DFT results

According to DFT-r2SCAN, LiFe2Si in Fm-3m (remark: doubtful) has an E_form of 0.01 eV atom⁻¹. According to DFT-HSE06, monoclinic Ca2AlSn3Ge4 (calcium aluminum tin germanide) in Cm, no. 8 has a density of electronic states g(E) within roughly 0.4 eV on either side of the Fermi level of 0.172 states/eV per atom. At the DFT-r2SCAN level, Ga2Al4P3N3 in P3m1 shows a softest optical mode frequency at q = 0 (negative if unstable) of 58.87 cm^-1. At the DFT-r2SCAN level, rock-salt lead telluride in Fm-3m, no. 225 (uniaxial strain ε = +1.2% along [111]) (remark: without LO-TO splitting) shows a highest phonon wavenumber at q = 0 (without LO–TO splitting) of 21 cm^-1. Experimentally, unstrained PbTe (rocksalt, Fm-3m) has a highest zone-centre phonon of 25.81 cm⁻¹ (single crystal, 100 K, inelastic neutron scattering).